DFT results

Ta2N (P-31m); DFT-r2SCAN; electronic density of states near the Fermi level (within about 0.2 eV) 0.325 states/eV per atom
monoclinic SnHgGePAs (Pm, monoclinic); r2SCAN+rVV10; atomic volume 24.5 Å³ per atom
monoclinic Ta<sub>5</sub>ZrB<sub>6</sub> (C2/m, monoclinic); DFT-PBEsol; electronic density of states near the Fermi level (within about 0.4 eV) 0.211 states/eV per atom
orthorhombic WTa<sub>11</sub> (Cmmm, orthorhombic), +1.5% (001) biaxial strain; DFT-r2SCAN; maximum first-shell bond length around tungsten 2.847 Å; strain perpendicular to the (001) plane -1.635 %
trigonal VTiCSi (P-3m1, trigonal), -0.8% strain applied along the [0001] axis; DFT-r2SCAN; unit-cell edge length a 3.004 Å; length of lattice vector c 12.25 Å; ρ<sub>calc</sub> 4.819 g/cc; ⟨d<sub>NN</sub>⟩ 2.188 Å; distance from vanadium to the closest atom in its first coordination shell 2.041 Å; maximum first-shell bond length around vanadium 2.041 Å
hexagonal In<sub>2</sub>NiIrMg<sub>4</sub> (P-6m2, hexagonal), lattice parameters set to Mg<sub>4</sub>IrPtIn<sub>2</sub> values; DFT-HSE06; theoretical electronic band gap 0.00 eV
AgAuAl (Cmcm); DFT (LDA); electronic density of states near the Fermi level (within about 0.4 eV) 0.242 states/eV per atom
rhombohedral LiCuPdLa (R3m, rhombohedral), shear strain of +3.6% between the [11-20] and [1-100] directions; vdW-DF-cx; electronic density of states near the Fermi level (within about 0.2 eV) 0.496 states/eV per atom; mean Fermi speed 4.337 10⁵ m/s
Ni2CuSn (Fm-3m); DFT-PBEsol; atomic volume 12.8 Å³ per atom [experiment: volume = 13.05 Å³/atom (diffraction)]
trigonal GaAl<sub>6</sub>ScN<sub>8</sub> (P3m1, trigonal), +2.4% strain applied along the [0001] axis; DFT-PBEsol; median energy of optical excitations 7.633 eV; strain energy 5.637 meV/atom; longitudinal stress in uniaxial tension (+) or compression (−) 7.093 GPa
cubic W<sub>5</sub>Ti<sub>3</sub> (Im-3m, cubic); r2SCAN+D3(BJ)-ATM; electronic density of states near the Fermi level (within about 0.2 eV) 1.253 states/eV per atom
trigonal Al<sub>3</sub>Y<sub>9</sub>SO<sub>2</sub> (P-3m1, trigonal); DFT (LDA) (remark: doubtful: it includes the strain energy of another functional's geometry); formation energy from the elements -1.34 eV atom⁻¹
mawsonite (SnFe<sub>2</sub>Cu<sub>6</sub>S<sub>8</sub>), -1.5% (001) biaxial strain; DFT-HSE06 (remark: not the ground state); theoretical electronic band gap 0.00 eV
tetragonal BiTi<sub>2</sub>Hf<sub>2</sub>Sb (I4mm, tetragonal); SevenNet-0 (machine-learned potential); elastic constant C<sub>44</sub> 26.32 GPa; Poisson's ratio (Voigt–Reuss–Hill average) 0.420
paramelaconite (Cu<sub>4</sub>O<sub>3</sub>), -2.4% (110) biaxial strain, out-of-plane dimension fixed; DFT-HSE06; total magnetic moment per atom 0.29 μB per atom
trigonal CoLiNa<sub>2</sub>H<sub>6</sub> (P-3m1, trigonal); DFT-r2SCAN (remark: without LO-TO splitting); highest optical phonon frequency at Γ 1823 cm⁻¹
hexagonal NiTiGe (P-6m2, hexagonal); DFT-PBEsol; θ<sub>D</sub>^el 473.5 K
orthorhombic Mo<sub>4</sub>W<sub>3</sub> (Fmm2, orthorhombic); DFT-r2SCAN; unit-cell edge length a 3.162 Å; unit cell dimension b 4.477 Å; length of lattice vector c 31.29 Å; ρ<sub>calc</sub> 14.03 g/cc; ⟨d<sub>NN</sub>⟩ 2.735 Å; distance from molybdenum to the closest atom in its first coordination shell 2.728 Å
orthorhombic CoTe<sub>5</sub> (Cmmm, orthorhombic); PBEsol+DMFT; long-time d-shell moment in the paramagnet (maximum over sites) 0.526 μB; largest unscreened (instantaneous) d-shell local moment 1.381 μB; effective mass enhancement 1.560
rhombohedral In<sub>5</sub>As<sub>2</sub>Sb<sub>3</sub> (R-3m, rhombohedral); DFT-PBEsol; formation energy from the elements -0.02 eV atom⁻¹
Sb4S3 (R-3m); r2SCAN+rVV10; formation energy from the elements -0.19 eV atom⁻¹
orthorhombic Pt<sub>2</sub>ScGe (Cmcm, orthorhombic); DFT-r2SCAN; unit-cell edge length a 3.639 Å; unit cell dimension b 10.30 Å; length of lattice vector c 7.105 Å; ρ<sub>calc</sub> 12.67 g/cc; ⟨d<sub>NN</sub>⟩ 2.599 Å
Zr4AsSe5 (C2/m); HSE12; atomic volume 23.4 Å³ per atom
trigonal TlMgO<sub>6</sub>Br (P312, trigonal), lattice parameters set to MgTlO<sub>6</sub>I values; DFT-r2SCAN (remark: doubtful: two programs disagree under PBEsol); ⟨d<sub>NN</sub>⟩ 1.900 Å; average of the 6 shortest interatomic distances from the Br site 1.817 Å